α-EuB2O4: calculated and measured properties

Volume: calculated: PBE+U 12.85 Å³/atom; HSE06 12.53 Å³/atom; r2SCAN 12.2 Å³/atom | expt.: 12.34 Å³/atom (diffraction)
Density: calculated: r2SCAN 4.62 g/cm³; HSE06 4.5 g/cm³ | expt.: 4.61 g/cm³